When unstrained RuS2 (pyrite, Pa-3) is measured, the density is 6.23 g/cm³. When pyrite-type ruthenium(IV) sulfide (biaxially strained by +1.5% in the (001) plane) is calculated with r2SCAN, the density is 5.992 g/cc, the mean distance to the closest neighbouring atom is 2.253 Å, the smallest first-neighbour distance of sulfur is 2.198 Å, the longest S–X distance (X = first-shell neighbor) is 2.391 Å and the strain component in the direction normal to (001) is -0.387 %. When ZrSiO4 (α, I41/amd) at ambient pressure is measured, the density is 4.7 g/cm³. We ran PBEsol on ZrSiO4 in C2 (at 4 GPa) and found that its density is 3.632 g/cc, its mean distance to the closest neighbouring atom is 1.700 Å and its average nearest-neighbor distance at the 4-coordinate Zr site is 2.012 Å. As measured, BaTiO3 (Amm2) has a = 3.99, b = 5.669, c = 5.682 Å (diffraction, on the paper's own axes). As measured, BaTiO3 (perovskite, P4mm) has a density of 6.02 g/cm³. We ran PBE on orthorhombic barium metatitanate and found that its density is 5.806 g/cc, its mean distance to the closest neighbouring atom is 2.065 Å, its unit-cell edge length a is 3.974 Å, its lattice parameter b is 5.770 Å, its unit cell dimension c is 5.817 Å and its average nearest-neighbor distance at the 5-coordinate Ba site is 2.799 Å. We ran PBEsol on vanadium(IV) selenide (VSe₂) in Imma and found that its density is 3.457 g/cc, its mean distance to the closest neighbouring atom is 2.329 Å, its unit-cell edge length a is 4.807 Å, its lattice parameter b is 7.486 Å, its unit cell dimension c is 11.16 Å and its avg. 1NN shell distance (Se site) is 2.384 Å. When SnVH₃ in Cmcm is calculated with PBE, the density is 5.700 g/cc, the mean distance to the closest neighbouring atom is 1.789 Å, the unit-cell edge length a is 3.368 Å, the lattice parameter b is 10.18 Å, the unit cell dimension c is 5.871 Å and the average nearest-neighbor distance at the 8-coordinate Sn site is 2.460 Å. We ran PBE on BaPbTi2O6 in Pmm2 and found that its density is 6.416 g/cc, its mean distance to the closest neighbouring atom is 2.025 Å, its unit-cell edge length a is 3.908 Å, its lattice parameter b is 7.806 Å, its unit cell dimension c is 4.550 Å and its average nearest-neighbor distance at the 4-coordinate Pb site is 2.481 Å. We ran r2SCAN on Th₂GaH₄ in I4/mcm and found that its density is 9.596 g/cc, its mean distance to the closest neighbouring atom is 2.223 Å, its unit-cell edge length a is 7.550 Å, its unit cell dimension c is 6.531 Å and its average nearest-neighbor distance at the 18-coordinate Ga site is 3.162 Å. Experiment gives LiCrO2 (R-3m) a = 2.898, c = 14.423 Å. We ran PBEsol on layered lithium chromite in R3̄m (remark: not the ground state) and found that its density is 4.348 g/cc, its mean distance to the closest neighbouring atom is 2.023 Å, its unit-cell edge length a is 2.913 Å, its unit cell dimension c is 14.18 Å and its average nearest-neighbor distance at the 6-coordinate Cr site is 1.988 Å.